Mg2Zn3O5 (space group Cm), +1.5% uniaxial strain along [100] / mBJ / calculated band gap: 3.39 eV [measured: Zn0.6Mg0.4O (alloy, wurtzite, P63mc): optical gap = 4.35 eV (film, 298 K, approximate, excitonic absorption edge, barrier layers, optical transmittance)]
Hf2NbTiO8 (space group P-42m), +1.6% uniaxial strain along [001], other dimensions held / MACE-MPA-0 (machine-learned potential) / energy relative to the unstrained cell: 3.686 meV/atom / uniaxial stress, positive in tension: 6.712 GPa
La2BiAlO6 (space group C2/m) / DFT-PBE / hole mass (harmonic mean over directions): 2.022 m_e
Ge9Si (space group R3m) / PBE+D3(BJ) / hole mass (harmonic mean over directions): 0.056 m_e
SO2 (space group P41212) / DFT-PBEsol / electron effective mass: 5.77 m_e
Zr6MnTe2 (space group P-62m), -3% biaxial strain in the (10-10) plane / DFT-PBE / magnetic moment: 0.10 μB/atom
TaMoN2 (space group P-3m1) / DFT-PBEsol / density: 12.42 g/cm³ / mean distance to the nearest neighbour: 2.184 Å / lattice constant a: 2.865 Å / lattice constant c: 5.736 Å / mean distance from the Ta site to its 6 nearest neighbours: 2.199 Å
CaMg2Sb2 (space group P-3m1) / r²SCAN+D4 / volume: 28.1 Å³/atom [measured: volume = 28.51 Å³/atom (diffraction)]